Calculated properties

tetragonal Cs2LiGaBr6 in P4/mmm | DFT-PBE | mean atomic volume 33.8 Å^3/atom
monoclinic Ag3SnP7 in P2_1/m | PET-OMat-S (machine-learned potential) | enthalpy of formation -0.06 eV/atom
Ti3MoSi4 in Pmmm | TPSS | N(E) within ~0.2 eV of EF 0.595 states/eV per atom
trigonal Cd2ZnSe3 in P3m1 | Stillinger-Weber (force field) | c44 25.22 GPa | ν (Hill average) 0.279 | longitudinal sound velocity vl (polycrystalline) 4.173 km s⁻¹ | aggregate shear-wave velocity VS 2.312 km s⁻¹ | Debye temperature derived from elastic moduli 259.2 K
hexagonal ZrSiC2 in P6_3mc, -2% biaxial strain parallel to (0001) | optB88-vdW | mean atomic volume 13.0 Å^3/atom
orthorhombic K2Se3 in Cmc2_1 | DFT (LDA) | conduction-band effective mass 0.59 mₑ
AuGaCl4 in C2/m, at 1 GPa | PBE+D3(BJ) | mean atomic volume 22.1 Å^3/atom
trigonal Mo2Sn2S7Se in P3m1 | PBE+D3(BJ) | calculated electronic band gap 0.00 eV
rhombohedral Na2Hf3Cl8 in R3m, +3% biaxial strain parallel to (11-20) | DFT-PBEsol (remark: doubtful: the gap is so narrow that the bands may be inverted) | conduction-band effective mass 0.80 mₑ
BaVO2S in Pmm2 | DFT-PBEsol | magnetization M 0.16 μ_B/atom
In2GaAlP4 in P-4m2, -1% biaxial strain in the (001) plane | DFT-PBEsol | mean atomic volume 22.5 Å^3/atom
trigonal TiTaAlC in P-3m1, P-3m1 ordering, 17% unlike pairs | DFT-PBEsol | ρ 8.010 g/cm3 | ⟨dNN⟩ 2.307 Å | cell parameter a 3.049 Å | c lattice constant 27.59 Å
NdAlGe in I41md, +2.4% biaxial strain in the (001) plane | DFT (LDA) | N(E) within ~0.2 eV of EF 4.156 states/eV per atom | spin polarization near the Fermi level 92.57 % | largest atomic spin magnetic moment 3.095 Bohr magnetons | ΔE vs. the undeformed cell 7.870 meV/atom | mean in-plane stress (negative in compression) 2.506 GPa [measured: unstrained NdAlGe (noncentrosymmetric tetragonal I4_1md, I41md): ordered moment 3 μB (single crystal, for Nd, 1.5 K, neutron diffraction refinement)]
monoclinic Ba2ZrRuO6 in C2/m | DFT-PBE | ρ 6.490 g/cm3 | ⟨dNN⟩ 2.190 Å | cell parameter a 11.03 Å | lattice constant b 3.303 Å | c lattice constant 7.906 Å | conventional-cell β 90.59 °
trigonal HfSnS2Se2 in P3m1, under 1 GPa | PBE+D3(BJ) | lowest ω_opt(Γ) (< 0 if imaginary) 25.13 cm-1
In3Ga3S2Se4, 2D sheet | DFT-PBEsol (remark: doubtful) | ionisation energy 6.04 eV
hexagonal NbSnSe2Te2 in P-6m2, under 3 GPa | DFT-PBE | calculated electronic band gap 0.00 eV
orthorhombic MnCoNi2 in Pmmm, -1.6% biaxial strain parallel to (001) | DFT-PBEsol (remark: not the ground state) | cell parameter a 2.430 Å | lattice constant b 3.481 Å | c lattice constant 4.985 Å | ρ 9.105 g/cm3 | ⟨dNN⟩ 2.430 Å | longest Ni bond length in the first coordination shell 2.543 Å
monoclinic In3Cu5O4 in P2 | DFT-r2SCAN (remark: doubtful) | N(E) within ~0.4 eV of EF 0.166 states/eV per atom
orthorhombic ZrPtSi in Pnma, -3% biaxial strain parallel to (001) | DFT-PBEsol | lowest ω_opt(Γ) (< 0 if imaginary) 92.24 cm-1
hexagonal NiPt in P-6m2 | DFT-r2SCAN | magnetization M 0.59 μ_B/atom [measured: NiPt (disordered, Fm-3m): saturation moment per atom 0.25 μB (disordered, vibrating sample magnetometer)]
tetragonal Zr2GeSiO8 in I-4 | DFT (LDA) (remark: doubtful) | reciprocal of the direction-averaged inverse hole effective mass 1.465 mₑ
tetragonal Ca4PSbO in I4mm, +0.8% biaxial strain parallel to (001) | HSE06@PBE | calculated electronic band gap 2.03 eV
hexagonal KPb2PCl2 in P-6m2, under 2 GPa | HSE06@PBE | calculated electronic band gap 0.44 eV
Ti2Ta2NbCo5 in P4/mmm | DFT-PBE | N(E) within ~0.2 eV of EF 1.226 states/eV per atom
MoTe2, 2D sheet | DFT-PBEsol | electron affinity 3.73 eV
rhombohedral ScInN2 in R-3m, ε_[0001] = -4.5%, uniaxial | RPBE | mean atomic volume 12.2 Å^3/atom
trigonal GaAlB2N4 in P3m1 | DFT-PBEsol | calculated electronic band gap 0.00 eV
orthorhombic HfZrSe4 in Cmmm | WC | calculated electronic band gap 0.00 eV
monoclinic La3Sc2P5 in C2/m, under 6 GPa | DFT-PBEsol | N(E) within ~0.2 eV of EF 0.165 states/eV per atom
MoRu in P4/mmm | DFT-PBE | lowest ω_opt(Γ) (< 0 if imaginary) 147.2 cm-1
fcc Pd | DFT-PBE | N(E) within ~0.2 eV of EF 2.249 states/eV per atom | Fermi velocity averaged over the Fermi surface 2.694 10⁵ m/s